Simulation summary

Ti4SiGe3 in Cm was studied in MACE-MPA-0 (machine-learned potential), where its shear modulus (Hill average) equals 46.51 GPa and its Young's modulus (Hill average) equals 121.7 GPa.
Au4Li in R-3m was studied in PET-MAD-S 1.6 (machine-learned potential), where its formation energy equals -0.20 eV/atom.
Au2BiSbS4 in Cc (uniaxially strained by +1.5% along [001]) was studied in HSE06 hybrid DFT (remark: doubtful: the cell may not be fully relaxed), where its calculated band gap equals 2.03 eV.
GeBiSbSe4 in I-4m2 was studied in PET-OMat-S (machine-learned potential) (remark: without LO-TO splitting), where its highest zone-center phonon equals 131 cm-1.
A sheet of Hf3TiS8 was studied in DFT (PBEsol), where its electron effective mass equals 0.50 m_e.
Li2GdIn in Fm-3m was studied in PET-OMat-S (machine-learned potential), where its shear modulus (Hill average) equals 31.13 GPa, its Young's modulus (Hill average) equals 74.38 GPa, its elastic constant C11 equals 72.84 GPa, its elastic constant C12 equals 24.46 GPa, its elastic constant C44 equals 36.86 GPa and its Poisson's ratio (Hill average) equals 0.195.
Within HSE06@PBE, Ge3Si3N8 in Pm ((100) plane strained biaxially by +3%) is found to have a calculated smallest direct gap of 4.136 eV.
wurtzite BSb was studied in PBE0, where its calculated band gap equals 2.03 eV.
Within DFT (PBE), HfTiSi8C10 in Cm is found to have a lattice constant a of 5.458 Å, a lattice constant b of 16.05 Å, a lattice constant c of 5.457 Å, a density of 4.210 g/cm³, a mean distance to the nearest neighbour of 1.910 Å and a β of the conventional cell of 109.5 °.
YSc2InN4 in I4/mmm (uniaxially strained by -2.4% along [110]) was studied in SevenNet-0 (machine-learned potential), where its volume equals 12.7 Å³/atom.
Li2RhGa in F-43m ((001) plane strained biaxially by +3%, remaining dimensions unchanged) was studied in DFT-LDA, where its density of states within about 0.2 eV of the Fermi level equals 0.344 states/eV per atom and its mean Fermi velocity equals 7.434 10⁵ m/s.
Pb2SnSe2Te in I4mm was studied in DFT (PBE) (remark: doubtful: the gap is so narrow that the bands may be inverted), where its hole mass (harmonic mean over directions) equals 0.467 m_e.
Experiment gives unstrained CdS (cubic, F-43m) a band gap of 2.48 eV. hawleyite (CdS) ((001) plane strained biaxially by +3%) was studied in PBE+D4, where its calculated smallest direct gap equals 0.879 eV.
NbAg7 in Im-3m was studied in MACE-MPA-0 (machine-learned potential), where its formation energy equals 0.29 eV/atom.
Eu2InSi2 in P4/mbm was studied in PBE+U, where its largest spin moment on one atom equals 6.730 μB.
Within r2SCAN meta-GGA, La2FeAlO6 in Fm-3m (at 2.5 GPa) is found to have a lattice constant a of 7.675 Å, a density of 6.708 g/cm³, a mean distance to the nearest neighbour of 2.048 Å, a shortest distance from O to its first shell of neighbours of 1.868 Å, a longest distance from O to its first shell of neighbours of 1.969 Å and a change in volume of -1.207 %.
NbNiGe2Si2 in F222 was studied in MACE-MPA-0 (machine-learned potential), where its formation energy equals -0.13 eV/atom.
Within SCAN, LaLuNi2O6 in Imm2 (spins alternating (110) planes) is found to have a calculated band gap of 0.00 eV.
Within DFT (PBE), Na2ZnSi2O6 in Fdd2 (+0.75% uniaxial strain along [010]) is found to have a longest distance from Zn to its first shell of neighbours of 1.988 Å and a mean transverse strain of -0.260 %.
Within DFT (PBEsol), NbTi3O8 in Pmm2 (sheared by +4.5% between the [010] and [100] axes) is found to have an energy relative to the unstrained cell of 2.325 meV/atom and a shear stress of 0.953 GPa.
YScInN3 in P3m1 (+0.8% biaxial strain in the (10-10) plane) was studied in DFT-LDA, where its calculated smallest direct gap equals 1.906 eV.
Ga3AlSb4 in Cm (ordered, space group Cm, 46% unlike pairs) was studied in DFT (PBEsol), where its formation energy equals -0.11 eV/atom.
Within DFT (PBE), Ru2Co2CuAl3 in P2/m ((001) plane strained biaxially by +3%) is found to have a volume of 12.9 Å³/atom.
Within DFT-LDA, an atomically thin sheet of ScTeCl is found to have a lattice constant a of 4.306 Å, a lattice constant b of 5.932 Å, a mean distance to the nearest neighbour of 2.414 Å, a height between the outermost atoms of 5.732 Å, a shortest distance from Te to its first shell of neighbours of 2.775 Å and a longest distance from Te to its first shell of neighbours of 2.785 Å.
In the lab, ZnS (F-43m) shows a band gap of 3.8 eV (zincblende, direct). zinc-blende ZnS in F-43m was studied in LAK, where its calculated smallest direct gap equals 3.330 eV.
TiWGe2Si2 in C2 was studied in DFT-LDA, where its density of states within about 0.2 eV of the Fermi level equals 0.413 states/eV per atom.
HfZr3O8 in Pmm2 ((100) plane strained biaxially by -1.6%) was studied in DFT (PBE), where its energy relative to the unstrained cell equals 4.875 meV/atom and its mean in-plane stress, positive in tension equals -4.378 GPa.
Within DFT (PBEsol), Zr3GeO8 in Pmmm is found to have a calculated band gap of 1.35 eV.
Within PBE+SOC, rock-salt HfC in Fm-3m (uniaxially strained by +2% along [001]) is found to have a density of states within about 0.2 eV of the Fermi level of 0.133 states/eV per atom.
In the lab, Si0.75Ge0.25 (diamond-type random alloy, Fd-3m) shows a highest zone-centre phonon of 502 cm⁻¹ (film, 300 K, Raman scattering). Within DFT (PBEsol), GeSi3 in Pmn2_1 ((010) plane strained biaxially by -1.5%) (remark: without LO-TO splitting) is found to have a highest zone-center phonon of 506 cm-1.
Within DFT (PBEsol), a sheet of VTeSe (on the lattice of NbTeSe) is found to have a density of states within about 0.2 eV of the Fermi level of 0.464 states/eV per atom, a spin polarisation near the Fermi level of -36.62 % and a largest spin moment on one atom of 0.728 μB.
In experiments on ZnO (P63mc), the band gap is 3.4 eV. ZnO in P6_3/mmc was studied in HSE06@PBE, where its calculated smallest direct gap equals 2.393 eV.